When KSrCO3F (P-6m2) is calculated with SevenNet-l3i5+D3(BJ) (machine-learned potential), the mean atomic volume is 16.3 Å^3/atom. Measurements on it find a volume of 16.07 Å³/atom (293 K, diffraction).
When Cs2Se3 (Cmc21) is calculated with revTPSS, the mh* (harmonic average over directions) is 2.729 m0.
When a (110)-oriented Heusler Ni2MnSn surface (Fm-3m, cubic) (t_film = 8.6 Å) is calculated with PBE (remark: doubtful: differences from other cells or methods may come from unequal k-meshes, smearings or other settings), the largest on-site spin moment is 3.774 Bohr magnetons.
We ran PET-OMat-S (machine-learned potential) on a (001)-oriented Mo2Re surface (Fmmm, orthorhombic) (t_film = 19.9 Å) and found that its specific surface energy is 2.81 J m⁻².
We ran MACE-MPA-0 (machine-learned potential) on a (110)-oriented Ge2N2O surface (Cmc2_1, orthorhombic) (t_film = 9.8 Å) and found that its specific surface energy is 1.22 J m⁻².
We ran WC on columbite titanium(IV) oxide (remark: doubtful: it includes the strain energy of another functional's geometry) and found that its E_f is -3.13 eV/atom. Experimentally, TiO2 (P42/mnm) has a formation enthalpy of -943.9 kJ/mol (298 K, CODATA review of thermochemical data).
We ran r2SCAN on a neutral N vacancy (next to 4 Hf and 2 Ti) in HfTiN2 (P4/mmm) (32-atom cell, from the pure elements) and found that its energy of formation is 3.86 eV.
We ran PBE on O substituting for N (site 3 of 3) in Ti4NbN5 (Immm) (20% O) and found that its cell length a is 3.034 Å, its length of lattice vector b is 4.287 Å, its lattice constant c is 15.27 Å, its average bond length at the dopant site (6 nearest neighbors) is 2.199 Å and its relative change in volume per atom is 0.843 %.
We ran EAM (force field) on a (110)-oriented full-Heusler Co2FeAl surface (t_film = 4.0 Å) and found that its specific surface energy is 1.61 J m⁻².
When a (100)-oriented ordered Mg0.2Cd0.2Hg0.6S surface (Imm2, orthorhombic) (t_film = 8.3 Å) is calculated with r²SCAN+D4, the specific surface energy is 0.44 J m⁻².
We ran MACE-MPA-0 (machine-learned potential) on TiGeSi (Imm2, orthorhombic) (remark: doubtful: it relaxed to a cell whose proportions differ from the given one's by over 8%) and found that its E_f is -0.32 eV/atom.
When ordered CaTe0.25Se0.75 (Pm-3m, cubic) is calculated with PBEsol, the E_f is -1.91 eV/atom.
We ran PBEsol on a neutral missing hafnium atom (v_Hf) in ordered Hf0.5Zr0.5N (P-3m1, trigonal) (32-atom cell, chemical potentials of the pure elements) and found that its energy of formation is 4.50 eV.
When a zirconium-on-titanium substitution (Zr_Ti) in cubic strontium titanium trioxide (Pm-3m, cubic) (1/7 substitution) is calculated with PBEsol, the energy of substitution is -0.22 eV.
We ran PBEsol on a (100)-oriented ordered Ge0.5Si0.5O2 surface (P-42_1m, tetragonal) (t_film = 8.6 Å) and found that its electron affinity is 5.45 eV.
When Ta2Pt2S5ClSe2 (P3m1, trigonal) (far configuration) is calculated with LDA (remark: doubtful: it includes the strain energy of another functional's geometry), the pairwise interaction energy ΔE_int (positive = repulsive) is -1.121 eV.
When a (110)-oriented W2CoNi surface (Pmmm, orthorhombic) (t_film = 6.5 Å) is calculated with PET-OMat-S (machine-learned potential), the specific surface energy is 2.53 J m⁻².
We ran HSE06@PBE on Rb2ClI (P4/mmm) and found that its calculated VBM–CBM gap is 4.24 eV.
When a (110)-oriented FePtNi2 surface (Pmmm, orthorhombic) (t_film = 8.4 Å) is calculated with LDA, the magnetization M is 1.13 μ_B/atom.
We ran PBEsol on the (100) face of lanthanum nickel borocarbide (LaNi2B2C) (I4/mmm, tetragonal) (t_film = 3.8 Å) and found that its near-Fermi-level density of states (DOS, window half-width ≈ 0.2 eV) is 0.593 states/eV per atom.
We ran GFN1-xTB (tight binding) on a chromium-on-molybdenum substitution (Cr_Mo) (next to 6 S) in MoSSe (P-6m2, hexagonal) (12.5% Cr doping, -0.75% biaxial strain in the (0001) plane) and found that its calculated maximum gap around the Fermi energy is 0.295 eV and its calculated electronic gap between occupied and empty levels is 0.295 eV. When MoSSe (P3m1) is measured, the optical gap is 1.78 eV (film, 1 layer, 0 K, photoluminescence of the neutral exciton).
We ran LDA on a (111) film of CeSn3 (film thickness ~8 Å) and found that its near-Fermi-level density of states (DOS, window half-width ≈ 0.2 eV) is 2.059 states/eV per atom.
We ran PBE on a (001)-oriented Ta2TiC3 surface (Immm, orthorhombic) (t_film = 14.1 Å) and found that its calculated VBM–CBM gap is 0.00 eV.
When NbCoCu (Imma, orthorhombic) is calculated with r2SCAN (remark: doubtful: it includes the strain energy of another functional's geometry), the E_f is 0.05 eV/atom.
We ran PBEsol on the (110) surface of Sc4InN5 (C2/m) (12.1 Å film) and found that its specific surface energy is 2.65 J m⁻².
We ran RPBE on In6Se5S (Cm, monoclinic) and found that its calculated smallest direct gap is 0.481 eV.
We ran PBEsol on Ba2Ag2CS (P-6m2, hexagonal) and found that its near-Fermi-level density of states (DOS, window half-width ≈ 0.4 eV) is 0.207 states/eV per atom.
When 15R-ZnS (R3m) is calculated with PET-OMAD-S (machine-learned potential), the mean atomic volume is 19.2 Å^3/atom. In the lab, it shows a volume of 19.85 Å³/atom (15-layer polytype, diffraction).
We ran SevenNet-0 (machine-learned potential) on ordered MgSn0.5Si0.5N2 (I-4, tetragonal) (remark: without LO-TO splitting) and found that its highest phonon wavenumber at q = 0 (without LO–TO splitting) is 771 cm^-1.
When a sheet of ε-gallium monotelluride (1L) is calculated with LDA, the IP is 5.48 eV. In the lab, GaTe (C2/m) shows an ionisation energy of 4.95 eV.
We ran r2SCAN on a (0001)-oriented quartz-type germanium(IV) oxide surface (t_film = 11.4 Å) and found that its IP is 8.74 eV.
When TaTiRu2 (P4/mmm, tetragonal) is calculated with PET-OMat-S (machine-learned potential), the mean atomic volume is 15.3 Å^3/atom.